Computed values

Crystal	Space group	System	Theory	Remark	Result	experiment
orthorhombic Ba2SiO4	Pnma	-	PBEsol	-	lattice constant a 7.461 Å; lattice constant b 5.755 Å; unit-cell edge length c 10.202 Å	a = 7.513, b = 5.772, c = 10.225 Å (diffraction, on the paper's own axes)
Y₅Pb₃	P6₃/mcm, No. 193	-	MS2	-	volume 28.9 Å3/atom	-
vanadium oxymonochloride	Pmmn, No. 59	at the r2SCAN+U+rVV10 geometry	G0W0@HSE06	-	theoretical lowest direct bandgap 3.65 eV	band gap = 2.0 eV
CsDyCdSe3	Cmcm	on the r2SCAN+rVV10 structure	DD-RSH-CAM	4f levels left out	theoretical band gap 3.69 eV	band gap = 2.57 eV (single crystal, (010) face)
dilithium oxide	Fm3̄m, No. 225	-	optB88-vdW	-	bulk elastic modulus 83 GPa	bulk modulus = 82 GPa (300 K, from elastic constants by inelastic neutron scattering)
antiperovskite MgNi₃C	-	-	BEEF-vdW	-	spin magnetic moment of Ni 0.00 Bohr magnetons	-
LaTi₂Al₂₀	Fd3̄m, No. 227	-	r2SCAN	-	atomization energy per atom 3.96 eV per atom	-
CrB-type yttrium monosilicide	Cmcm, No. 63	-	HSE06	-	heat of formation -0.91 eV per atom	formation enthalpy = -135 kJ/mol (298 K)
dicalcium cuprate	Immm, No. 71	-	LAK	-	spin magnetic moment of Cu 0.56 Bohr magnetons	ordered moment = 0.09 μB (quasi one-dimensional corner-sharing Cu-O chain structure, single crystal, for Cu, zero-field muon spin relaxation)
Ca4PrO(BO3)3	Cm	-	B3LYP	-	electronic dielectric constant 2.89	-
iodine(I) chloride	P2₁/c, No. 14	-	r2SCAN	-	heat of formation -0.20 eV per atom	formation enthalpy = -8.44 kcal/mol (α, 298 K)
rubidium tetrachlorocuprate(II)	Cmce, No. 64	-	PBE0	-	bulk elastic modulus 14 GPa	-